formula, symmetry, method, formation energy [eV/atom], experiment
orthorhombic LiNiF₄, Cmmm, r²SCAN, -2.39, -
tetragonal SrLaNbO₄, I4mm, r2SCAN+rVV10, -3.07, -
orthorhombic CsLi₂Cl₃, Pbcn, r2SCAN+rVV10, -2.20, -
LaIrP, P213, PBEsol, -1.22, -
BaSbO3, R-3, r²SCAN, -2.20, -
Ba2Tl3Ga, P21/m, r²SCAN, -0.50, -
rhombohedral SrCaSn₂O₆, R3, HSE06, -2.26, -
orthorhombic Ta₂NbMoAs₄, Pmm2, rev-vdW-DF2, -0.50, -
orthorhombic MgTeO₄, Cmmm, r²SCAN, -1.75, -
orthorhombic K₂S (potassium sulphide), Pnma, r2SCAN+rVV10, -1.26, "K2S (Fm-3m): formation enthalpy = -380.6 kJ/mol (powder, 298.15 K, National Bureau of Standards selected value from evaluated thermochemical measurements)"
cubic Li₂PdCd, Fm3̄m, r²SCAN, -0.35, -
tetragonal PbAu₂Cl₈, I422, r2SCAN+rVV10, -0.75, -
orthorhombic Li₂GeWN₄, Pmn2₁, r²SCAN, -0.62, -
monoclinic Hg₄SbF₅, C2, r2SCAN+rVV10, -1.53, -
monoclinic KLiMoO₄ (lithium potassium molybdate), Cc, r²SCAN, -2.30, -
perovskite strontium hafnium sulfide, Pnma, r²SCAN, -2.10, -